V2GaC MAX phase by DFT (LDA) => density of states within about 0.4 eV of the Fermi level 0.583 states/eV per atom
TiNb2Ru6Al3 (Immm, No. 71) by hybrid DFT (HSE06) (remark: doubtful: it includes the strain energy of another functional's geometry) => energy of formation -1.0 eV per atom
La2Pd3InSn4 (P-4m2, No. 115) by hybrid DFT (HSE06) => density of states within about 0.4 eV of the Fermi level 0.323 states/eV per atom
AgCu3In (P-1, No. 2), (001) facet, 12.1-Å-thick slab by DFT-PBEsol => mean distance to the nearest neighbour 2.559 Å, distance between the film's outermost nuclei 10.96 Å, shortest distance between two atoms 2.403 Å
SiSn (P-3m1, No. 164), substitutional P on the Si site (next to 4 Sn), P doping level: 6.25% by DFT-PBEsol => calculated gap between filled and empty levels 0.000 eV
Ti2Ru2NiAl (P3m1, No. 156), neutral Ni-on-Al antisite defect, pure-element reservoirs, 36-atom supercell by r2SCAN+rVV10 => defect formation energy 1.4 eV
Bi2SSe2 (Pnma, No. 62), (100) facet, 11.5-Å-thick slab by hybrid DFT (HSE06) => ionization potential 5.8 eV
Sr5Si4, (010)-cut slab, thickness of about 7 Å, with substitution of the outermost Sr by La by DFT-PBEsol => work function 3.3 eV
Bi2Sb2S3 (R-3m, No. 166) by HSE06+D3(BJ) => calculated gap between filled and empty levels 0.089 eV
V2MoB4 (Immm, No. 71) by DFT-PBEsol (remark: without LO-TO splitting) => top optical phonon 818 cm⁻¹
Y5Bi4S (I4/m), (001) surface, 12.3 Å film by DFT (r2SCAN) => surface energy 0.5 J/m²
Ag2HgSnS4 (Pmn2_1, No. 31) by B1WC => calculated band gap 1.0 eV [observed: band gap 1.32 eV (wurtzite-stannite)]
Mo2P3As (Cm, No. 8), (010) facet, 6.3-Å-thick slab by DFT-PBEsol => work function 4.6 eV
RbK3Na2As2 (P3m1, No. 156), neutral Na-on-K antisite defect (next to 4 As, 3 K, 3 Na and 1 Rb), pure-element reservoirs, 32-atom supercell by r2SCAN+D4 => defect formation energy 0.1 eV
Mg3Y2 (P4/mmm, No. 123), (110) facet, 10.5-Å-thick slab by hybrid DFT (HSE06) => work function 3.6 eV
TiTa2Se4 (C2/m), (110) surface, 13.1 Å film by hybrid DFT (HSE06) (remark: doubtful) => electron affinity 4.2 eV
Sc2TaNbPd12 (I4/mmm, No. 139) by SevenNet-0 (machine-learned potential) => shear modulus (Hill average) 43.02 GPa, Young's modulus (Hill average) 118.5 GPa, highest zone-centre vibration of the computed cell 191.6 cm⁻¹, energy of mixing from ScNbPd6 and ScTaPd6 in the P4/mmm structure -0.887 meV/atom, Poisson's ratio (Hill average) 0.377, longitudinal speed of sound in a polycrystal 4.497 km/s
LaScO3 (P2_1/m, No. 11), (001) facet, 19.2-Å-thick slab by TASK (remark: doubtful: the result may have an error that comes from the set-up or the analysis) => calculated smallest direct gap 5.069 eV [observed: bulk LaScO3 (Pnma): band gap 6.0 eV (onset of optical conductivity)]
tetragonal zircon BiVO4 (I41/amd), Er substituting for Bi, 1 in 6 by hybrid DFT (HSE06) (remark: doubtful) => calculated widest gap near the Fermi level 3.302 eV
HfZrSn (Pnma), (010) surface, 9.6 Å film by hybrid DFT (HSE06) => calculated band gap 0.0 eV
Mg2Pd9Au (P4/mmm, No. 123), neutral Au-on-Mg antisite defect, simulation box of 24 atoms by MS0 => density of states within about 0.4 eV of the Fermi level 0.878 states/eV per atom
Nb4ZnSi (P4/mcc, No. 124), (101) facet, 3.9-Å-thick slab by DFT (r2SCAN) => density of states within about 0.2 eV of the Fermi level 0.675 states/eV per atom
chalcopyrite BeGeAs2 by DFT (LDA) => hole mass (harmonic mean over directions) 0.162 m_e
Ga3PSb2 (P3m1), (11-20) surface, 4.2 Å film by PET-OMat-S (machine-learned potential) => surface energy 0.4 J/m²